MnCo5N2 [Cmmm] was studied in r2SCAN, where its formation energy equals -0.01 eV per atom. Within r2SCAN, IrRhP [F$\bar{4}$3m, cubic] is found to have a formation energy of -0.67 eV per atom. In$_{2}$Pt$_{2}$YLi$_{3}$ [R$\bar{3}$m, rhombohedral] was studied in r2SCAN, where its formation energy equals -0.72 eV per atom. Within r2SCAN, MoFeN$_{2}$ [P6$_{3}$mc, hexagonal] is found to have a formation energy of -0.40 eV per atom. Within HSE06, Tm2GeO5 [C2/c] is found to have a formation energy of -3.08 eV per atom. ZnN$_{6}$ [P2$_{1}$/c, monoclinic] was studied in r2SCAN+rVV10, where its formation energy equals 0.35 eV per atom. Experimentally, ZnN6 (phase not stated) has a formation enthalpy of 52 kcal/mol, or 0.322 eV/atom (298.15 K). Within r2SCAN, Pb2O3 [P2/m] is found to have a formation energy of -1.08 eV per atom. When Pb2O3 (P21/c) is measured, the formation enthalpy is -491.7 kJ/mol (298 K). KNbTe2 [P-6m2] was studied in r2SCAN+rVV10, where its formation energy equals -0.80 eV per atom. Within r2SCAN, TaCaN$_{2}$ [P6$_{3}$/mmc, hexagonal] is found to have a formation energy of -1.38 eV per atom. Measurements on TaCaN2 (R-3m) find a formation enthalpy of -643.7 kJ/mol (powder, high-temperature oxide melt drop solution calorimetry). ZrPbO$_{3}$ [R$\bar{3}$, rhombohedral] was studied in r2SCAN, where its formation energy equals -2.67 eV per atom. Within r2SCAN, Si(CN2)2 [I4122] is found to have a formation energy of -0.16 eV per atom. SrSc4Ru4 [P4/nmm] was studied in r2SCAN, where its formation energy equals -0.36 eV per atom. Cr$_{4}$Gd$_{4}$SiO$_{20}$ [I4$_{1}$/a, tetragonal] was studied in r2SCAN, where its formation energy equals -2.67 eV per atom. Within r2SCAN, Ta$_{29}$BiN$_{50}$ [Amm2, orthorhombic] is found to have a formation energy of -1.18 eV per atom. Within r2SCAN, Hf4AuH3 [P-4m2] is found to have a formation energy of -0.45 eV per atom. Within r2SCAN+rVV10, K3Th4Ir10Si10 [I4/mmm] is found to have a formation energy of -0.95 eV per atom. Within r2SCAN, Ca$_{2}$Sr$_{2}$Ba$_{2}$RbH$_{5}$S$_{4}$ [Ccce, orthorhombic] is found to have a formation energy of -1.48 eV per atom. Na$_{2}$HI [P4/nmm, tetragonal] was studied in r2SCAN+rVV10, where its formation energy equals -0.87 eV per atom. Within r2SCAN+rVV10, FeTiSi [P$\bar{6}$2m, hexagonal] is found to have a formation energy of -0.66 eV per atom. Mg3B14C6N8 [P-3] was studied in r2SCANh, where its formation energy equals -0.72 eV per atom. Within r2SCAN, SnNiK$_{2}$Se$_{4}$ [I4/mcm, tetragonal] is found to have a formation energy of -0.82 eV per atom. Within r2SCAN+rVV10, GaMg$_{2}$NaTe$_{4}$ [I$\bar{4}$, tetragonal] is found to have a formation energy of -0.81 eV per atom. Ti$_{3}$AlO$_{8}$ [P$\bar{1}$, triclinic] was studied in r2SCAN+U, where its formation energy equals -3.07 eV per atom. Within r2SCAN, TcNb$_{10}$Bi$_{4}$TeO$_{36}$ [P$\bar{1}$, triclinic] is found to have a formation energy of -2.38 eV per atom.